First-principles data

Within LDA (VWN), TiPtPb (space group F-43m) is found to have a calculated lowest direct band-gap energy E<sub>dir</sub> of 1.319 eV.
TiSnPtSe6 (space group Cm) was studied in mBEEF, where its calculated lowest direct band-gap energy E<sub>dir</sub> equals 0.903 eV.
CuAgO3 (space group C2) was studied in HSE06, where its calculated lowest direct band-gap energy E<sub>dir</sub> equals 1.658 eV.
antifluorite magnesium germanide (space group Fm-3m, #225) (+2% biaxial strain in the (111) plane) was studied in HSE06, where its calculated lowest direct band-gap energy E<sub>dir</sub> equals 1.405 eV, its E<sub>strain</sub> equals 6.984 meV atom⁻¹ and its average in-plane stress (σ<sub>xx</sub> + σ<sub>yy</sub>)/2 (tensile > 0) equals 2.484 GPa. As measured, unstrained Mg2Ge (fluorite, Fm-3m) has a smallest direct gap of 1.6 eV (Γ15 to Γ1 transition, from optical spectra).
Within HSE06, AuCuRb<sub>2</sub>Cl<sub>2</sub>Br<sub>4</sub> (space group I4/mmm, #139) (at 0.5 GPa) is found to have a calculated lowest direct band-gap energy E<sub>dir</sub> of 1.135 eV.
Ge<sub>3</sub>Cl<sub>2</sub>Br<sub>4</sub> (space group P-3m1, #164) (+2.4% biaxial strain in the (0001) plane) was studied in B3PW91, where its calculated lowest direct band-gap energy E<sub>dir</sub> equals 3.532 eV.
GaAlSb2 (space group R3m) was studied in r2SCAN, where its calculated lowest direct band-gap energy E<sub>dir</sub> equals 0.802 eV.
Within PBE0, CdSnSSe (space group P2/m, #10) is found to have a calculated lowest direct band-gap energy E<sub>dir</sub> of 1.269 eV.
Within optB88-vdW, CH<sub>8</sub>N<sub>4</sub>O<sub>4</sub>S (space group P-1, #2) (at 1.5 GPa) is found to have a calculated lowest direct band-gap energy E<sub>dir</sub> of 5.307 eV.
AuAgNa<sub>8</sub>Br<sub>6</sub> (space group Immm, #71) was studied in r2SCAN, where its calculated lowest direct band-gap energy E<sub>dir</sub> equals 1.776 eV.
Within MN12-SX, NbTaI<sub>6</sub>Br<sub>2</sub> (space group C2, #5) (+0.75% uniaxial strain along [010]) is found to have a calculated lowest direct band-gap energy E<sub>dir</sub> of 1.161 eV.
Within r2SCAN+D3(BJ), MoWS<sub>2</sub>Se<sub>2</sub> (space group P3m1, #156) is found to have a calculated lowest direct band-gap energy E<sub>dir</sub> of 1.477 eV. In the lab, MoWS2Se2 (alloy, P63/mmc) shows an optical gap of 1.74 eV (nanostructure, UV-Vis absorbance).